Simulation summary

Compound & Space group & System & Method & Remark & Result & experiment \\
\hline
tetragonal WO3 & P4/ncc & - & DFT (PBEsol) & - & energy relative to the P21/c structure 2.58 meV/atom & - \\
MnPS3 & C2/m & under biaxial strain of +2% in the (001) plane, other dimensions fixed & DFT-LDA & - & net magnetic moment 0.00 μB/atom & - \\
WMoO6 & Pmm2 & under uniaxial strain of +1.5% in the [001] direction, other dimensions fixed & PBE+rVV10L+U & doubtful & mean electron effective mass 0.25 m_e & - \\
NbHf3O8 & C222 & [100] axis strained uniaxially by +2.4% & DFT (PBEsol) & - & lattice constant a 5.763 Å; lattice constant b 10.23 Å; lattice constant c 5.535 Å; density 7.698 g/cm³; mean distance to the nearest neighbour 2.044 Å; shortest distance from Hf to its first shell of neighbours 2.050 Å & - \\
RuNi & R-3m & - & BLYP & - & density of states within about 0.2 eV of the Fermi level 1.333 states/eV per atom; mean Fermi velocity 3.720 10⁵ m/s & - \\
NiAs-type MgTe & - & (10-10) biaxial strain, ε = +2% & DFT (PBEsol) & - & lowest optical phonon at the zone centre (negative if imaginary) 87.86 cm⁻¹; mean electronic relative permittivity 9.078; long-wavelength refractive index (mean over directions) 3.013 & - \\
GaAl3O6 & R-3 & ordered, space group R-3, 50% unlike pairs & WC & doubtful: it includes the strain energy of another functional's geometry & energy relative to the R3 order 4.359 meV/atom & - \\
cubic RbZnF3 & - & - & SevenNet-0 (machine-learned potential) & - & volume 14.7 Å³/atom & RbZnF3 (P63/mmc): volume = 14.50 Å³/atom (diffraction) \\
ZrSi3O8 & C222 & - & DFT-LDA & - & theoretical band gap 4.14 eV & - \\
LiZnAuSn & F-43m & - & optB88-vdW & doubtful & mean Fermi velocity 10.45 10⁵ m/s & - \\
MgCu4Sn & F-43m & -2% uniaxial strain along [110] & DFT (r2SCAN) & - & volume 14.1 Å³/atom & - \\
MnFeAu2 & Pmmm & - & PET-OMat-S (machine-learned potential) & doubtful: it relaxed to a cell whose proportions differ from the given one's by over 8% & shear modulus (Hill average) 38.24 GPa; Young's modulus (Hill average) 104.0 GPa; highest zone-centre vibration of the computed cell 214.5 cm⁻¹ & - \\
BaCa & Pm-3m & - & SevenNet-0 (machine-learned potential) & - & volume 52.0 Å³/atom & - \\
BaTiO3 & Amm2 & (010) biaxial strain, ε = +1.5% & GLLB-SC & - & theoretical band gap 4.16 eV & unstrained BaTiO3 (tetragonal, P4mm): band gap = 3.2 eV (approximate) \\
NaSi & Fm-3m & - & DFT (PBE) & - & volume 25.3 Å³/atom & NaSi (C2/c): volume = 24.23 Å³/atom (293 K, diffraction) \\
PtAl2 & P4/mmm & - & MACE-MPA-0 (machine-learned potential) & - & bulk modulus 131 GPa & - \\
MnCoNi & P3m1 & (0001) biaxial strain, ε = -3% & DFT (PBEsol) & - & lattice constant a 2.357 Å; lattice constant c 6.062 Å; density 9.821 g/cm³; mean distance to the nearest neighbour 2.357 Å; shortest distance from Co to its first shell of neighbours 2.357 Å; longest distance from Co to its first shell of neighbours 2.478 Å & - \\
CoPt2NiSi2 & R3m & at 10 GPa & DFT (r2SCAN) & - & lattice constant a 3.778 Å; lattice constant c 19.02 Å; density 11.95 g/cm³; mean distance to the nearest neighbour 2.251 Å; shortest distance from Co to its first shell of neighbours 2.195 Å; longest distance from Co to its first shell of neighbours 2.292 Å & - \\
LiHTaNbO6 & R3 & - & DFT (PBEsol) & - & volume 9.6 Å³/atom & - \\
BiSeCl & Pnma & at 3 GPa & DFT (PBE) & doubtful: the cell's symmetry or starting geometry may have kept it from a lower structure & lattice constant a 13.13 Å; lattice constant b 4.042 Å; lattice constant c 6.577 Å; density 6.151 g/cm³; mean distance to the nearest neighbour 2.837 Å; shortest distance from Bi to its first shell of neighbours 2.819 Å & - \\
CoPt3Al6 & P3m1 & (0001) biaxial strain, ε = +2.4% & DFT (PBE) & - & volume 16.2 Å³/atom & - \\
Zr2Fe & I4/mcm & - & LAK & doubtful: it includes the strain energy of another functional's geometry & formation energy 0.30 eV/atom & - \\
HfSiC2 & P63mc & - & PBE+SOC & - & formation energy -0.08 eV/atom & - \\
NbTaC2 & P4/mmm & - & DFT (r2SCAN) & - & density of states within about 0.2 eV of the Fermi level 0.322 states/eV per atom; mean Fermi velocity 8.958 10⁵ m/s & - \\